## In8Te2Se5S, two-dimensional crystal, uniaxial strain ε_yy = +3%, y in-plane and ⊥ shortest lattice vector
PBE+D3(BJ) results
electron affinity: 4.37 eV

## Ta5W2C7 [R-3m], +2.25% equibiaxial strain in (0001)
r2SCAN meta-GGA results
volume: 11.2 Å³/atom

## Na2Ba3Sr3 [R3m]
SevenNet-0 (machine-learned potential) results
shear modulus (Hill average): 6.49 GPa
Young's modulus (Hill average): 17.48 GPa
elastic constant C11: 29.25 GPa
elastic constant C12: 14.75 GPa
elastic constant C13: 13.03 GPa
elastic constant C33: 31.03 GPa

## Rb2NaBiCl6 [P4/mmm], +2% biaxial strain parallel to (001), zero out-of-plane strain
PET-OMAD-S+D3(BJ) (machine-learned potential) results
energy relative to the unstrained cell: 5.427 meV/atom
mean in-plane stress, positive in tension: 1.313 GPa

## BiGaO3 [P63/mmc]
HSE06 hybrid DFT results
computed band gap: 2.50 eV

## Mn5Ga3Pb2 [Cmcm]
DFT (PBE) results
volume: 17.0 Å³/atom

## GST-124 [I-4m2]
DFT (PBE) results
volume: 32.4 Å³/atom

## GeSi2O6 [C222], +0.75% equibiaxial strain in (001)
PBE+D3(BJ) results
energy relative to the unstrained cell: 0.450 meV/atom
mean in-plane stress, positive in tension: 0.663 GPa

## ReSTe [R3m]
DFT-LDA results
density of states within about 0.2 eV of the Fermi level: 0.802 states/eV per atom
mean Fermi velocity: 2.965 10⁵ m/s
shear modulus (Hill average): 25.13 GPa
Young's modulus (Hill average): 66.73 GPa
elastic constant C11: 146.6 GPa
elastic constant C12: 34.47 GPa

## RbOs2O6 [Fd-3m], -2.25% equibiaxial strain in (001)
DFT (PBEsol) results
density of states within about 0.4 eV of the Fermi level: 0.597 states/eV per atom
energy relative to the unstrained cell: 12.21 meV/atom
mean in-plane stress, positive in tension: -5.846 GPa

## In2Ga4ScAlSe12 [P1], +0.75% equibiaxial strain in (010)
PBEsol0 results
computed smallest direct gap: 2.074 eV

## NbReS4, sheet, +1.2% biaxial strain in its plane
DFT (PBEsol) results
electron affinity: 4.56 eV

## zeta-dimanganese nitride
DFT (PBEsol) results
computed band gap: 0.00 eV

## ZrMnGa2 [Cmmm]
PET-OMat-S (machine-learned potential) results
volume: 16.8 Å³/atom

## Ba2HfZrP4 [P4mm], +2% equibiaxial strain in (001)
r2SCAN meta-GGA results
remark: doubtful
density of states within about 0.2 eV of the Fermi level: 0.065 states/eV per atom

## Pb2NbSnO6 [P4/mmm]
SCAN results
remark: doubtful: the k-mesh, or the interpolation on it, may be too coarse
density of states within about 0.2 eV of the Fermi level: 0.342 states/eV per atom

## SiGe [Ama2], uniaxial strain ∥ [010]: +1%
GFN1-xTB (tight binding) results
remark: without LO-TO splitting
highest zone-center phonon frequency: 426 cm-1
lab value: Si0.5Ge0.5 (diamond-type random alloy, Fd-3m): highest zone-centre phonon = 490 cm⁻¹ (film, 300 K, Raman scattering)

## chromium disilicide [Fm-3m]
DFT (PBEsol) results
density: 4.099 g/cm³
mean distance to the nearest neighbour: 2.423 Å
lattice constant a: 5.596 Å
shortest distance from Cr to another atom: 2.423 Å
lab value: CrSi2 (P6222): density = 5 g/cm³ (300 K)

## Y3Sc3FeSb2 [Amm2], +1% uniaxial strain along [010]
vdW-DF-C09 results
density of states within about 0.2 eV of the Fermi level: 1.023 states/eV per atom
energy relative to the unstrained cell: 0.631 meV/atom
uniaxial stress, positive in tension: 0.824 GPa

## titanium orthosilicate [F-43m]
DFT (PBEsol) results
formation energy: -2.95 eV/atom

## Ni2SiO4 [Fd-3m], +1.2% biaxial strain in the (111) plane
DFT (PBEsol) results
lattice constant a: 8.055 Å
density: 5.326 g/cm³
mean distance to the nearest neighbour: 1.778 Å
shortest distance from Si to its first shell of neighbours: 1.669 Å
longest distance from Si to its first shell of neighbours: 1.671 Å
strain normal to the (111) plane: -1.168 %
lab value: unstrained Ni2SiO4 (Fd-3m): a = 8.044 Å (single crystal, 296 K, single-crystal X-ray diffraction at 23 C); unstrained Ni2SiO4 (spinel, Fd-3m): density = 5.35 g/cm³

## SiNi3 [Pm-3m]
DFT (PBEsol) results
density: 8.173 g/cm³
mean distance to the nearest neighbour: 2.448 Å
lattice constant a: 3.462 Å
mean distance from the Si site to its 12 nearest neighbours: 2.448 Å
lab value: density = 7.87 g/cm³ (cubic, calculated from X-ray lattice constants), a = 3.5 Å (L1_2)

## V3Fe3C4 [Amm2]
DFT (PBE) results
formation energy: 0.19 eV/atom

## Pb2BiAsO6 [P4/mmm]
DFT (PBEsol) results
formation energy: -0.97 eV/atom

## InSbNi2O6 [R3], +2% equibiaxial strain in (0001)
DFT (PBEsol) results
strain normal to the (0001) plane: -2.247 %

## SrCaO2 [R-3m], pressurized to 4 GPa
DFT (PBE) results
computed band gap: 3.38 eV

## PbReS2Se2 [P3m1], pressurized to 3 GPa
rev-vdW-DF2 results
computed band gap: 0.00 eV

## Ga2Al3Sb4As [Imm2]
r2SCAN meta-GGA results
hole mass (harmonic mean over directions): 0.154 m_e

## CuZnFe4O8 [R3m]
r2SCAN meta-GGA results
computed gap between filled and empty bands at the mesh's k-points, which can be wider than the band gap (0 if under 0.1 eV): 0.00 eV

## VMoN2 [P-6m2], -1.5% equibiaxial strain in (0001)
PET-OMAD-S (machine-learned potential) results
volume: 8.9 Å³/atom

## As2Sb2SeTe5 [Pm], +1% equibiaxial strain in (001)
PBE+D3(BJ) results
remark: doubtful: the gap is so narrow that the bands may be crossed or inverted
computed band gap: 0.10 eV

## TiSn2S3Se3 [P3m1]
SevenNet-l3i5+D3(BJ) (machine-learned potential) results
bulk modulus: 37 GPa